Task: estimate the DFT (r2SCAN) result for CuMn₂Cr₂O₈ (space group C2/m).
Answer: V/N 9.9 Å³/atom

Q: What does r²SCANh give for Li₂CrO₃ (space group P1̄)?
A: The energy gap at the r²SCANh level is 2.70 eV and the ΔE_g (smallest vertical gap minus band gap, r²SCANh) is 0.00 eV.

Q: What does DFT (r2SCAN) give for SrWTeO₆ (space group P4̄2₁m)?
A: The formation energy is -2.16 eV per atom.

Task: estimate the DFT (r2SCAN) result for Ti₄MoSiB₂ (space group I4/mcm).
Answer: formation energy -0.75 eV per atom

Task: estimate the DFT (r2SCAN) result for GdMoO₄Cl (space group C2/m).
Answer: net magnetization 0.00 Bohr magnetons per atom

Task: estimate the DFT (r2SCAN) result for Y₂Mg₃Rh₈Bi₃ (space group Pm3̄m).
Answer: maximum local moment m_max 0.22 μ_B, saturation magnetization 0.07 T, magnitude of the spin polarisation P at the Fermi energy 5 % and energy advantage of parallel spin alignment over the best alternative arrangement 1.3 meV per magnetic atom

Task: estimate the r²SCAN+rVV10 result for LaOsTcO6 (space group P312).
Answer: mass per unit volume 7.12 g/cm3, energy above the convex hull of competing phases 36 meV/atom and E_coh per atom 6.17 eV per atom

Q: What does rev-vdW-DF2 give for KDyS₂ (space group R3̄m)?
A: The formation energy is -2.00 eV per atom.

Task: estimate the r²SCAN+rVV10 result for RhTe2 (space group Pa-3).
Answer: calculated band gap 0.00 eV
In experiments on it, the band gap is 0 eV (a metal, no gap).

Q: What does r²SCAN+rVV10 give for MnNi₂N (space group Pbcm)?
A: The maximum local moment m_max is 3.18 μ_B, the saturation magnetization is 0.36 T, the magnitude of the spin polarisation P at the Fermi energy is 41 % and the energy advantage of parallel spin alignment over the best alternative arrangement is -23 meV per magnetic atom.

Task: estimate the r²SCAN+U result for Li2GaMoO4 (space group P2/c).
Answer: formation energy -2.15 eV per atom

Q: What does DFT-PBE give for Li8Pb3 (space group R-3m)?
A: The formation energy is -0.33 eV per atom.

Q: What does r²SCAN+U give for Li10Fe9O19 (space group P-1)?
A: The calculated band gap is 0.51 eV.

Task: estimate the DFT (r2SCAN) result for V₂OsBe₃ (space group P6₃/mmc).
Answer: mass per unit volume 7.98 g/cm3, energy above the convex hull of competing phases 225 meV/atom, E_coh per atom 5.04 eV per atom and DOS at E_F 0.72 per eV per atom

Task: estimate the r²SCAN+U result for LiFeO2 (space group C2/c).
Answer: calculated band gap 2.42 eV

Task: estimate the DFT (r2SCAN) result for Mn₃SnC (space group Pm3̄m).
Answer: maximum local moment m_max 3.04 μ_B, saturation magnetization 0.00 T, magnitude of the spin polarisation P at the Fermi energy 0.0 % and energy advantage of parallel spin alignment over the best alternative arrangement -86 meV per magnetic atom
In the lab, it shows an ordered moment of 2.3 μB (cubic antiperovskite, for Mn, 6 K, neutron powder diffraction) and a saturation moment per atom of 0.234 μB (cubic antiperovskite, powder, 5 K, SQUID magnetization).

Task: estimate the rev-vdW-DF2 result for PaMoBe₄ (space group P6̄m2).
Answer: formation energy 0.11 eV per atom

Q: What does r²SCAN+D4, harmonic give for Cd(OH)₂ (space group Pmn2₁)?
A: The softest optical mode frequency at the Γ point (r2SCAN, negative for an unstable mode) is 48 cm^-1, the frequency of the top phonon branch at Γ at the r2SCAN level, ignoring LO-TO splitting is 3709 cm^-1, the lowest r2SCAN phonon frequency at zone-boundary points q = G/2 (negative if imaginary) is 31 cm^-1, the r2SCAN imaginary soft-mode frequency (most negative value, 0 if none) is 0 cm^-1, the max. phonon freq. (r2SCAN) is 3709 cm^-1 and the mean phonon wavenumber at the r²SCAN level is 834 cm^-1.
As measured, Cd(OH)2 (P-3m1) has a highest zone-centre phonon of 3607 cm⁻¹ (powder, infrared absorption).

Q: What does PBEsol+U+V give for LiCaFeF₆ (space group P312)?
A: The d character of the VBM (PBEsol+U+V) is 26 %, the mean U_LR is 4.66 eV and the mean linear-response V (metal–ligand) is 1.56 eV.

Q: What does DFT (r2SCAN) give for LiCoVO₄ (space group Imma)?
A: The net magnetization is 0.00 Bohr magnetons per atom.

Q: What does hybrid DFT (HSE06) give for BaCu₂S₂ (space group I4/mmm)?
A: The V/N is 19.4 Å³/atom.
When BaCu2S2 (Pnma) is measured, the volume is 19.51 Å³/atom (diffraction).

Task: estimate the r²SCAN+U result for orthoferrite YbFeO₃ (space group Pnma) (remark: the magnetic order is undecided).
Answer: maximum local moment m_max 3.94 μ_B, saturation magnetization 0.21 T and energy advantage of parallel spin alignment over the best alternative arrangement -102 meV per magnetic atom
When YbFeO3 (Pnma) is measured, the saturation magnetisation is 0.0143 T (orthorhombically distorted perovskite).

Task: estimate the r²SCAN+rVV10 result for La2TcO4 (space group I4/mmm).
Answer: V/N 15.0 Å³/atom

Q: What does r²SCAN linear response, Monte Carlo give for BaCaCoN₂ (space group C2/m)?
A: The Néel point calculated by the linear-response method is 33 K.

Task: estimate the DFT (r2SCAN) result for ScMg2Cu (space group Cmcm).
Answer: net magnetization 0.00 Bohr magnetons per atom

Task: estimate the the learned potential PET-MAD result for RbLi₂AlF₆ (space group Immm).
Answer: energy of the lowest competing structure found in a search relative to this crystal -23 meV/atom

Task: estimate the G0W0 from r²SCAN (with r²SCAN's spin-orbit coupling added) result for BaSiB₂O₆ (space group P2₁/c).
Answer: calculated minimum direct band gap (G0W0+SOC) 8.46 eV and calculated E_g,dir − E_g (G0W0+SOC) 0.02 eV

Task: estimate the r²SCAN+U result for La2TiVO6 (space group R-3).
Answer: V/N 12.3 Å³/atom

Q: What does DFT (r2SCAN) give for YFeCoSi2 (space group P4/nmm)?
A: The formation energy is -0.66 eV per atom.

Q: What does r²SCAN+U give for NiRhO₃ (space group R3̄)?
A: The mass per unit volume is 6.88 g/cm3, the energy above the convex hull of competing phases is 78 meV/atom and the DOS at E_F is 0.59 per eV per atom.

Q: What does r²SCAN+rVV10 give for LiBi₂CuS₄ (space group Cmcm)?
A: The calculated direct band gap is 1.13 eV.

Q: What does hybrid DFT (HSE06) give for LiMn₂Te₂I (space group Cmc2₁)?
A: The calculated direct band gap is 3.53 eV.